## Zn4SnSb (zinc tin antimonide) [P4/mmm, no. 123]
vdW-DF2 results
calculated VBM–CBM gap: 0.0 eV

## Cu2NiO4Si [P2/m, no. 10]
PET-OMat-S (machine-learned potential) results
bulk modulus: 169 GPa

## ZrTa2C2 [Immm]
DFT (PBEsol) results
e-ph coupling constant: 0.292
mean free path le of conduction electrons at room temperature: 10.20 nm

## Al2As3Ga3P2 [Cm, no. 8], +2.25% shear strain between [001] and [010]
SG4 results
strain-induced change in total energy: 1.907 meV per atom
shear stress: 1.258 GPa

## CdN2Si [I-42d, no. 122], at 10 GPa
DFT (LDA) results
low-frequency dielectric constant: 10

## CaSe2SnSr2Te2 [P2/m, no. 10], +3.6% shear strain between [001] and [010]
mBJ results
calculated direct band gap: 2.196 eV

## Al3AsP2 [I-4m2, no. 119], at 3 GPa
hybrid DFT (HSE06) results
calculated VBM–CBM gap: 2.1 eV

## theta-manganese mononitride
DFT (PBEsol) results
V/N: 9 A^3/atom

## Au3H3La3P2Sb [R3, no. 146]
PBEsol+D3 results
V/N: 18 A^3/atom

## Be2HgZn3O6 (beryllium mercury zinc oxide) [P3m1, no. 156]
MACE-MPA-0 (machine-learned potential) results
lowest optical phonon frequency at Γ (imaginary shown as negative): 16.76 cm^-1

## CaFHO [R3m, no. 160], +1.6% biaxial strain in the (0001) plane, other dimensions held
r²SCAN+D4 results
low-frequency dielectric constant: 5

## CsK4H5 (cesium potassium hydride) [C2/m, no. 12], -1.5% biaxial strain in the (001) plane
DFT (PBEsol) results
low-frequency dielectric constant: 9

## BrFRb [I4/mmm, no. 139]
MS-PBEl results
V/N: 30 A^3/atom

## HgSnSe (mercury tin selenide) [Cmme, no. 67], +2% biaxial strain in the (001) plane
r²SCAN+rVV10 results
lattice parameter a: 6.029 Å
lattice parameter b: 6.127 Å
c: 8.903 Å
calculated density: 8.044 g cm⁻³
average nearest-neighbor distance ⟨dNN⟩: 2.836 Å
minimum distance from Hg to its nearest neighbors: 3.015 Å

## MgCd2Se3 (magnesium cadmium selenide) [P63mc, no. 186]
OFR2 results
formation energy per atom: -0.9 eV atom⁻¹

## Ge2Pt2STe [P21, no. 4], at 10 GPa
AM05 results
V/N: 18 A^3/atom

## AuBeAs (gold beryllium arsenide) [P63mc, no. 186]
r²SCAN+D4 results
calculated VBM–CBM gap: 0.0 eV

## AgSb (silver antimonide) [I41/amd, no. 141]
r²SCAN-L results
V/N: 23 A^3/atom

## GaAlP2 (gallium aluminum phosphide) [Pmm2, no. 25]
PET-OMAD-S (machine-learned potential) results
bulk modulus: 80 GPa

## InBiCl6 (indium bismuth chloride) [P312, no. 149]
HSE06+D3 results
V/N: 31 A^3/atom

## Rb2NaInBr4 (rubidium sodium indium bromide) [P2/m, no. 10]
r²SCAN+rVV10+SOC results
calculated direct band gap: 3.176 eV

## TaB4 (tantalum tetraboride) [P63/mmc, no. 194]
SevenNet-l3i5 (machine-learned potential) results
C44: 93.41 GPa
polycrystalline Poisson's ratio ν (Hill average): 0.289
longitudinal acoustic velocity (polycrystalline average): 7.447 km s⁻¹
aggregate shear-wave velocity VS: 4.054 km s⁻¹
elastic Debye temperature θD: 648.3 K

## CuYTe2 [I-42d], on the lattice of CuInTe2
HISS results
calculated VBM–CBM gap: 2.1 eV
lab value: unstrained CuYTe2 (low-temperature trigonal, P-3m1): band gap = 0.6 eV (ceramic)

## Ca-La-Y-Zn compound Ca4La3YZn4 [Cm, no. 8]
HISS+SOC results
V/N: 31 A^3/atom